DFT results

crystal & symmetry & case & experiment & theory & remark & result \\
\hline
face-centered cubic silver & - & - & C44 = 46.5 GPa (single crystal, 300 K), Poisson's ratio = 0.36 (polycrystal, 298 K), longitudinal speed of sound = 3.6 km/s (isotropic), transverse speed of sound = 1590 m/s (from measured elastic properties), Debye temperature = 225 K (fcc, bulk value) & PBE & - & C44 43.75 GPa; Poisson's ratio (Hill) 0.359; polycrystalline longitudinal elastic wave velocity v_l 3.617 km/s; S-wave velocity of the polycrystalline material 1.696 km/s; elastic Debye temperature θ_D 217.6 K \\
V2RuBiO6 & R3 & - & - & PET-OMat-S (machine-learned potential) & not the ground state & C44 47.72 GPa \\
Cu2ZrHfSi4 & P4mm & - & - & PET-OMat-S (machine-learned potential) & - & C44 99.10 GPa \\
zinc silicon nitride & R3m & - & - & PET-OMat-S+D3(BJ) (machine-learned potential) & - & C44 76.86 GPa \\
Ag3Ca3PSb2 & P-6 & keeping the Ca3Ag3PAs2 lattice & - & PET-OMat-S (machine-learned potential) & - & C44 49.80 GPa; Poisson's ratio (Hill) 0.300; polycrystalline longitudinal elastic wave velocity v_l 4.701 km/s; S-wave velocity of the polycrystalline material 2.511 km/s; elastic Debye temperature θ_D 301.1 K \\
BP & P63/mmc & at 3 GPa & BP (F-43m) at ambient pressure: Poisson's ratio = 0.19 & rev-vdW-DF2 & - & C44 12.08 GPa; Poisson's ratio (Hill) 0.247 \\
Ga4Sb2AsP & P-42m & - & - & PET-MAD-S 1.6 (machine-learned potential) & - & C44 46.81 GPa; Poisson's ratio (Hill) 0.241; Vickers hardness (empirical model) 5.496 GPa; polycrystalline longitudinal elastic wave velocity v_l 4.528 km/s; S-wave velocity of the polycrystalline material 2.644 km/s; elastic Debye temperature θ_D 298.4 K \\
ε-InSe & P-6m2 & - & - & LDA & - & C44 10.17 GPa \\
Al2Ru & I4/mmm & - & Al2Ru (orthorhombic TiSi2 type, Fddd): Debye temperature = 520 K (ceramic, from elastic constants, ultrasonic pulse echo) & MACE-MPA-0 (machine-learned potential) & - & C44 144.7 GPa; Poisson's ratio (Hill) 0.233; polycrystalline longitudinal elastic wave velocity v_l 7.240 km/s; S-wave velocity of the polycrystalline material 4.271 km/s; elastic Debye temperature θ_D 587.6 K \\
Sn2Ge3Si3 & R3m & - & - & PET-OMAD-S (machine-learned potential) & - & C44 26.87 GPa \\
Ga3P2Sb & P3m1 & on the lattice of In3P2Sb & - & r2SCAN & - & C44 28.56 GPa; Poisson's ratio (Hill) 0.000; polycrystalline longitudinal elastic wave velocity v_l 3.887 km/s; S-wave velocity of the polycrystalline material 2.748 km/s; elastic Debye temperature θ_D 289.6 K \\
SnSi3C4 & P-43m & - & - & PBEsol & - & C44 190.0 GPa; Poisson's ratio (Hill) 0.199; Vickers hardness (empirical model) 22.30 GPa; polycrystalline longitudinal elastic wave velocity v_l 9.344 km/s; S-wave velocity of the polycrystalline material 5.726 km/s; elastic Debye temperature θ_D 832.2 K \\
Fe2VTa & P4/mmm & - & - & PET-OMat-S (machine-learned potential) & - & C44 71.30 GPa; Poisson's ratio (Hill) 0.342; polycrystalline longitudinal elastic wave velocity v_l 5.308 km/s; S-wave velocity of the polycrystalline material 2.603 km/s; elastic Debye temperature θ_D 370.9 K \\
B2 ruthenium aluminide & - & - & Poisson's ratio = 0.28 (polycrystal, experimental column of Table 8) & PBEsol & - & C44 136.4 GPa; Poisson's ratio (Hill) 0.277; polycrystalline longitudinal elastic wave velocity v_l 6.806 km/s; S-wave velocity of the polycrystalline material 3.782 km/s; elastic Debye temperature θ_D 530.0 K \\
AlAgAu & R3m & - & - & PET-OMAD-S (machine-learned potential) & - & C44 37.25 GPa; Poisson's ratio (Hill) 0.397; polycrystalline longitudinal elastic wave velocity v_l 3.559 km/s; S-wave velocity of the polycrystalline material 1.469 km/s; elastic Debye temperature θ_D 194.7 K \\
Hf5PbBa4O15 & P4/mmm & - & - & MACE-MPA-0 (machine-learned potential) & - & C44 86.00 GPa; Poisson's ratio (Hill) 0.258; polycrystalline longitudinal elastic wave velocity v_l 5.827 km/s; S-wave velocity of the polycrystalline material 3.326 km/s; elastic Debye temperature θ_D 448.5 K \\